At the r²SCAN level, BaGe2 (P42/mmc) shows an atomic volume of 28.4 A^3/atom. In the lab, BaGe2 (I41/amd) shows a volume of 27.93 Å³/atom (diffraction).

At the r²SCAN level, orthorhombic Cs2AuClF8 (Immm) shows an atomic volume of 19.0 A^3/atom.

According to r²SCAN, MnBi2 (I4/mcm) has an atomic volume of 25.2 A^3/atom.

At the r²SCAN level, rhombohedral Na2Sr2NCl3 (R-3m) shows an atomic volume of 22.4 A^3/atom.

According to r²SCAN, Ca2NiCoN2 (P42/mnm) has an atomic volume of 14.7 A^3/atom.

At the r²SCAN+rVV10 level, alpha-nitrate of potash (Pnma) shows an atomic volume of 14.9 A^3/atom. In experiments on it, the volume is 15.96 Å³/atom (298 K, diffraction).

At the r²SCAN level, orthorhombic LaAl (Cmcm) shows an atomic volume of 29.9 A^3/atom.

According to r²SCAN, monoclinic WAl4 (Cm) has an atomic volume of 15.8 A^3/atom.